Computed values

CaScAu2Ga2 in #164 was studied in DFT-r2SCAN, where its volume equals 20 Å^3/atom. Within DFT-PBEsol, δ′-Ti2N (-3% biaxial strain in the (100) plane) is found to have a volume of 12 Å^3/atom. In the lab, unstrained Ti2N (I41/amd) shows a volume of 12.58 Å³/atom (diffraction). Within DFT-PBEsol, LiMgSeI in #160 is found to have a volume of 28 Å^3/atom. Within MACE-MPA-0 (machine-learned potential), TaRuCo in #194 (-1.5% uniaxial strain along [0001]) is found to have a volume of 14 Å^3/atom. Within DFT-r2SCAN, Mg2Cd3Te5 in R3m (-3% biaxial strain in the (10-10) plane) is found to have a volume of 34 Å^3/atom. BeZnI4 in #23 was studied in rVV10, where its volume equals 36 Å^3/atom. TiMo2Se6 in P3m1 (-1.5% biaxial strain in the (0001) plane) was studied in DFT (LDA), where its volume equals 19 Å^3/atom. GaAlS2Se in #8 (+0.5% biaxial strain in the (100) plane) was studied in SG4, where its volume equals 22 Å^3/atom. BaCdPt2In in #22 was studied in DFT (LDA), where its volume equals 23 Å^3/atom. Within AM05, orthorhombic OsB2 in Pmmn (-1% biaxial strain in the (001) plane) is found to have a volume of 9 Å^3/atom. Measurements on unstrained OsB2 (Pmmn) find a volume of 9.14 Å³/atom (diffraction). dehydroxylated pyrophyllite (Al2Si4O11) was studied in rVV10, where its volume equals 13 Å^3/atom. In experiments on Al2Si4O11 (P-1), the volume is 13.02 Å³/atom (diffraction). Zr2Ir in #139 was studied in DFT-r2SCAN, where its volume equals 19 Å^3/atom. Within optB88-vdW, Sc2InGaN4 in #156 is found to have a volume of 14 Å^3/atom. Within DFT-PBEsol, AlGaN2 in #26 is found to have a volume of 11 Å^3/atom. Within DFT-PBEsol, Lu2YBiO6 in #146 is found to have a volume of 14 Å^3/atom. Within PET-MAD-S 1.6 (machine-learned potential), Tl2ZrBr5I in I4mm is found to have a volume of 36 Å^3/atom. Within HSE06+D3(BJ), Cd4Sb3AsBr4 in Cm is found to have a volume of 29 Å^3/atom. Within r2SCAN+rVV10, Hf2CoCuGe2 in #156 is found to have a volume of 15 Å^3/atom. Within DFT-PBEsol, Zn2SiO4 in #121 is found to have a volume of 12 Å^3/atom. Experiment gives Zn2SiO4 (R-3) a volume of 12.46 Å³/atom (diffraction). Within DFT-PBEsol, KVOBr3Cl in P1 (-0.75% biaxial strain in the (001) plane) is found to have a volume of 25 Å^3/atom. Ba3MgO in #221 (+2% biaxial strain in the (001) plane) was studied in DFT-r2SCAN, where its volume equals 36 Å^3/atom. Within rigid-ion Morse (force field), Sc4TiO8 in C2/m (remark: doubtful: it relaxed to a cell whose proportions differ from the given one's by over 8%) is found to have a volume of 13 Å^3/atom. Within DFT-r2SCAN, CdAg5 in #123 is found to have a volume of 18 Å^3/atom. Within DFT (LDA), PdAl2 in #225 is found to have a volume of 17 Å^3/atom. Within DFT-r2SCAN, Ti5WSb2 in #115 is found to have a volume of 17 Å^3/atom. Cd2MgCaSe4 in P2/m was studied in PET-MAD-S 1.6+D3(BJ) (machine-learned potential), where its volume equals 23 Å^3/atom. Sc3AlN4 in #221 (-1.5% uniaxial strain along [001]) was studied in DFT-HSE06, where its volume equals 11 Å^3/atom. LiMnCl6 in C2/m was studied in rVV10, where its volume equals 22 Å^3/atom. Within DFT-PBEsol, CuAgHgSnSe2Te2 in #5 is found to have a volume of 28 Å^3/atom. Within r2SCAN+D3(BJ), Ir2RhP3I5Cl in #8 is found to have a volume of 25 Å^3/atom. ZrGeO4 in Cmmm (+0.75% biaxial strain in the (001) plane) was studied in MACE-MPA-0 (machine-learned potential), where its volume equals 12 Å^3/atom. As measured, unstrained ZrGeO4 (I41/a) has a volume of 10.41 Å³/atom (diffraction). Within PET-MAD-S 1.6 (machine-learned potential), Sn5HgSe6 in #12 is found to have a volume of 27 Å^3/atom.